{"compound": "Na2SeO4", "space_group": "No. 63", "method": "AM05", "mean atomic volume [Å3/atom]": 14.6, "experiment": "Na2SeO4 (Fddd): volume 13.94 Å³/atom (diffraction)"}
{"compound": "Co2AlCu", "space_group": "P4mm", "method": "DFT-PBEsol", "lowest Γ-point phonon frequency excluding acoustic modes (imaginary reported as negative) [cm^-1]": 172.2}
{"compound": "ordered PbSe0.5S0.5", "space_group": "No. 123", "system": "+1.5% shear deformation between [001] and [110]", "method": "r²SCAN+rVV10", "strain energy per atom [meV atom⁻¹]": 0.360, "shear stress τ [GPa]": 0.278}
{"compound": "U4ReOsAl6", "space_group": "No. 164", "system": "uniaxial [0001] strain of +4.5%, laterally clamped", "method": "DFT-PBEsol", "average nearest-neighbor distance ⟨dNN⟩ [Å]": 2.776, "shortest Os–neighbor distance in the first coordination shell [Å]": 2.776, "longest Os bond length in the first coordination shell [Å]": 3.036}
{"compound": "UCo4Ga", "space_group": "No. 216", "method": "PET-OMat-S (machine-learned potential)", "bulk modulus K [GPa]": 178}
{"compound": "Nb2SiSTe", "space_group": "No. 156", "method": "rev-vdW-DF2", "DOS near EF (about ±0.2 eV) [states/eV per atom]": 0.365}
{"compound": "HfNbCrN3", "space_group": "C2/c", "method": "hybrid DFT (HSE06)", "remark": "doubtful: it includes the strain energy of another functional's geometry", "energy difference ΔE with respect to the Imm2 ordered configuration [meV atom⁻¹]": -17.74}
{"compound": "Cd2Be4Se3Te3", "space_group": "P3m1", "system": "+0.8% biaxial strain in the (0001) plane", "method": "hybrid DFT (HSE06)", "calculated band-gap energy [eV]": 1.35}
{"compound": "ordered Ga0.6Al0.4P0.8Sb0.2", "space_group": "No. 160", "method": "hybrid DFT (HSE06)", "remark": "doubtful: it includes the strain energy of another functional's geometry", "ΔHf [eV per atom]": -0.49}
{"compound": "rutile-type ZrO2", "space_group": "P42/mnm", "method": "DFT-PBEsol", "ΔHf [eV per atom]": -3.49, "experiment": "ZrO2 (baddeleyite, P21/c): formation enthalpy -258.2 kcal/mol, or -3.732 eV/atom"}
{"compound": "Sr4CoAg3", "space_group": "No. 166", "method": "r²SCAN+rVV10", "remark": "not the ground state", "magnetic moment per atom [μB per atom]": 0.19}
{"compound": "ZrTa2SnSe8", "space_group": "P2/m", "system": "-2% uniaxial strain along [010]", "method": "hybrid DFT (HSE06)", "calculated band-gap energy [eV]": 0.00}
{"compound": "Mg2TaN3", "space_group": "No. 15", "system": "uniaxially strained by -0.75% along [010]", "method": "MACE-MPA-0 (machine-learned potential)", "mean atomic volume [Å3/atom]": 12.4}
{"compound": "MgZn2O3", "space_group": "No. 156", "method": "DFT (r2SCAN)", "remark": "without LO-TO splitting", "highest Γ-point phonon frequency [cm^-1]": 632}
{"compound": "LiMnPO", "space_group": "No. 51", "method": "hybrid DFT (HSE06)", "maximum atom-resolved spin moment [μ_B]": 3.212}
{"compound": "Re4Fe2PtNi3", "space_group": "No. 99", "method": "DFT (r2SCAN)", "ΔHf [eV per atom]": 0.13}